Benchmark for SrAuBi (P63mc)

Lattice constant c
- experiment: 8.64 Å (single crystal, 110 K, synchrotron single-crystal X-ray diffraction)
- calculated, r²SCAN: 8.825 Å
- calculated, PBEsol: 8.481 Å

Lattice constant a
- experiment: 4.782 Å (single crystal, 110 K, synchrotron single-crystal X-ray diffraction)
- calculated, PBEsol: 4.82 Å
- calculated, r²SCAN: 4.85 Å